Computed values

crystal	case	theory	result	experimental value
B8 magnesium telluride	-	DD-RSH-CAM with spin-orbit coupling	calculated E_g 1.42 eV	MgTe (F-43m): band gap = 3.6 eV
rock-salt titanium(III) nitride	dilute limit of Cu doping	PBEsol	Cu solution energy E_sol 2.05 eV; copper solution energy E_sol at saturation 2.05 eV; ΔV_rel(Cu) 0.4 Å3; ΔH_sol(saturation) − ΔH_sol(elemental reference) 0.00 eV	-